DFT results

PET-OMat-S (machine-learned potential) run on In4GaSb3Te3 (Pmm2) finished: formation energy = -0.2 eV/atom
r2SCAN+SOC run on Cs3RbBr8 (Cm) finished: computed band gap = 2.1 eV
evGW@r2SCAN run on As2S3 (diarsenic trisulfide) (Pnma) finished: computed smallest direct gap = 1.991 eV; vs observed: As2S3 (phase not stated): smallest direct gap = 2.8 eV (single crystal, absorption)
HSE12 run on α-Zr (P63/mmc) finished: computed band gap = 0.0 eV; vs observed: band gap = 0 eV (hexagonal, a metal, no gap)
PBEsol run on Ti5Pt3 (Im-3m) finished: bulk modulus = 188 GPa
HISS run on Mg3Hf2TiIr3Ga3 (Imm2), ε_biax = +3.6% in the (001) plane finished: computed band gap = 1.5 eV
r²SCAN run on SiTeS (I212121) finished: hole mass (harmonic mean over directions) = 0.736 m_e, highest zone-centre vibration of the computed cell = 503.1 cm⁻¹, energy of mixing from SiS2 and SiTe2 in the I-42d structure = 39.32 meV/atom
HSE06 run on ordered Cd0.25Zn0.75S (R3m), at 0.5 gigapascals finished: computed band gap = 2.7 eV; vs observed: Cd0.25Zn0.75S (alloy, P63mc): band gap = 3.2 eV (film, optical absorption)
PBEsol run on Li2Ga2SSe3 (C2) finished: formation energy = -0.9 eV/atom
LDA run on TeO2 (P212121) finished: computed band gap = 3.0 eV; vs observed: TeO2 (P41212): band gap = 3.58 eV (powder, 295 K, diffuse reflectance)
PBEsol+DMFT run on VW2N3 (P-62c) finished: computed band gap = 0.0 eV
PBEsol run on BaAuZn2 (R-3m), in the BaPdZn2 lattice finished: computed band gap = 0.0 eV
r²SCAN run on Cs2Na2HgP2 (R-3m) (remark: doubtful) finished: hole mass (harmonic mean over directions) = 1.847 m_e
PBE0 run on GaPSSe3 (P1) finished: computed band gap = 3.3 eV
LDA run on SnTiSe2Te2 (P3m1) finished: volume = 25 Å³/atom
PBEsol run on ordered Hg0.4Zn0.6Se0.4Te0.6 (R3m) finished: volume = 28 Å³/atom
HSE06 run on Cd3WN4 (I-42m) finished: mean electron effective mass = 0.69 m_e
r²SCAN run on VWSe2Te2 (P3m1) finished: density of states within about 0.2 eV of the Fermi level = 0.148 states/eV per atom, spin polarisation near the Fermi level = 25.23 %, largest spin moment on one atom = 1.149 μB
mBEEF run on VSnO4 (Cmmm) finished: net magnetic moment = 0.2 μB/atom
HSE06 run on Au2ZnSiS4 (Pmn21), -3.6% biaxial strain in the (001) plane (remark: without LO-TO splitting) finished: highest zone-center phonon frequency = 531 cm-1
PBEsol run on ordered GaP0.6As0.4 (Cm) finished: mean electron effective mass = 0.08 m_e
LDA run on Sc3AsS2Se4 (Cm) finished: mean electron effective mass = 0.65 m_e
optB86b-vdW run on CrB-type YCo (Cmcm) finished: density of states within about 0.4 eV of the Fermi level = 0.740 states/eV per atom, spin polarisation near the Fermi level = 4.40 %, largest spin moment on one atom = 0.785 μB
r²SCAN run on fluorite cerium(IV) oxide, uniaxial strain ε = +1.6% along [110] finished: energy relative to the unstrained cell = 1.595 meV/atom, uniaxial stress, positive in tension = 2.652 GPa